DFT results

zinc-blende AlP, uniaxially strained by +2% along [111]
functional: DFT (r2SCAN)
volume: 20.7 Å^3/atom

Ag (Fm-3m), -0.75% biaxial strain in the (001) plane
functional: DFT-PBEsol
volume: 16.6 Å^3/atom
experiment: unstrained Ag (Fm-3m): volume = 17.06 Å³/atom (diffraction)

rock-salt KBr (Fm-3m)
functional: DFT-PBE
volume: 37.7 Å^3/atom
experiment: volume = 35.94 Å³/atom (diffraction)

SrMg2Sb2 (P-3m1)
functional: DFT (r2SCAN)
volume: 30.4 Å^3/atom
experiment: volume = 29.96 Å³/atom (diffraction)

rock-salt TiN (Fm-3m), -1.2% uniaxial strain along [110]
functional: GFN1-xTB (tight binding)
volume: 9.1 Å^3/atom
experiment: unstrained TiN (Fm-3m): volume = 9.49 Å³/atom (diffraction)

periclase (MgO), under an applied pressure of 9 GPa
functional: PBE+D3(BJ)
volume: 8.8 Å^3/atom
experiment: MgO (Fm-3m) at ambient pressure: volume = 9.34 Å³/atom (diffraction)

AlBP2 (P3m1)
functional: MACE-MPA-0 (machine-learned potential)
volume: 15.9 Å^3/atom

MoCo2Al (P4/mmm)
functional: SevenNet-0 (machine-learned potential)
volume: 12.3 Å^3/atom

hexagonal CdS, under an applied pressure of 1.5 GPa
functional: PET-OMAD-S (machine-learned potential)
volume: 24.2 Å^3/atom
experiment: CdS (P63mc) at ambient pressure: volume = 25.12 Å³/atom (diffraction)

diamond-cubic Ge (Fd-3m)
functional: DFT-PBEsol
volume: 22.8 Å^3/atom
experiment: volume = 22.64 Å³/atom (298 K, diffraction)

B19 MoPt
functional: DFT-PBE
volume: 15.5 Å^3/atom

HfCu2In (Fm-3m)
functional: DFT-PBEsol
volume: 15.7 Å^3/atom